DFT results

Formula	Symmetry	System	measured	Method	Remark	Volume [Å³ per atom]
tau-MnAl	P4/mmm	-	-	r²SCAN+rVV10	-	13.3
halite (NaCl)	-	-	volume = 21.99 Å³/atom (293 K, diffraction)	DFT (PBE)	-	23.2
tetragonal BaTiO₃	No. 99	uniaxial [001] strain of -4.5%	unstrained BaTiO3 (P4mm): volume = 12.86 Å³/atom (diffraction)	rigid-ion Morse (force field)	doubtful	12.7
TiNbN₂	No. 123	-0.75% biaxial strain parallel to (001)	-	DFT (PBEsol)	-	10.0
ScAlSi₂O₇	No. 5	+0.75% biaxial strain parallel to (100)	-	DFT (PBE)	-	10.8
Th₂PdAu₃	No. 187	-	-	DFT (r2SCAN)	-	22.5
Ge₂As₂Te₅	No. 156	-	-	rVV10	-	29.2
LaFePtSi₂	No. 119	-	-	DFT (PBE)	-	17.2
Ti₂Ni₂GeSi	No. 11	-0.5% biaxial strain parallel to (010)	-	DFT (r2SCAN)	-	13.3
MgZnSe2	P3m1	+1.5% uniaxial strain along [0001]	-	SevenNet-l3i5 (machine-learned potential)	-	25.6
Ga4Sb3Bi	Cc	-	-	vdW-DF2	-	34.8
Zn₂SnS₃	No. 164	-	-	DFT (PBEsol)	-	18.2
Sc₃MoN	No. 221	-	-	PET-OMat-S (machine-learned potential)	-	17.0
Sc₃PbB	No. 221	under an applied pressure of 6 GPa	Sc3PbB (Pm-3m) at ambient pressure: volume = 19.75 Å³/atom (diffraction)	PET-OMat-S (machine-learned potential)	-	19.2
GeSi₂	No. 74	under an applied pressure of 3 GPa	-	PET-OMat-S (machine-learned potential)	-	20.6
YGaSc₂Al₂N₆	No. 5	under an applied pressure of 6 GPa	-	PET-OMat-S+D3(BJ) (machine-learned potential)	-	10.3
Ge4SeTe3	P4/mmm	-	-	DFT (PBEsol)	-	24.6
SrCuFeF₆	No. 163	-	-	PBE+U	-	15.0
GeBi₄Te₇	No. 164	under an applied pressure of 2 GPa	-	rVV10	-	33.1
Zn₄Te₃S	No. 8	uniaxial [010] strain of +1%	-	DFT (PBEsol)	-	25.7
YSc2N3	I4/mmm	-0.75% biaxial strain in the (110) plane	-	DFT (PBEsol)	-	12.2
Ca₂WMoO₈	No. 5	uniaxial [010] strain of -1.2%	-	PET-MAD-S 1.6+D3(BJ) (machine-learned potential)	-	13.4
Ru₂NiSi₆	No. 139	-	-	DFT (r2SCAN)	-	14.2
LiCu₂	No. 164	-	-	PBE+D3(BJ)	-	11.6
vacancy-ordered double perovskite Rb₂SnCl₆	-	-	volume = 28.94 Å³/atom (diffraction)	SCAN	-	28.7
TiCo₄Al	No. 216	-	-	EAM (force field)	-	13.3
AuCuIn₄	No. 97	-	-	DFT (PBE)	-	21.7
ZrSi₃O₈	No. 10	-	-	rigid-ion Morse (force field)	-	9.4
RuFeTe₄	No. 10	-	-	PBEsol+U	-	22.1
Ge₂VO₄	No. 135	-	-	PBE+U	-	14.0
PdNiGe₂	No. 11	-	-	PET-OMat-S (machine-learned potential)	-	15.2
hexagonal WC	P-6m2	-	volume = 10.38 Å³/atom (300 K, diffraction)	LAK	-	10.5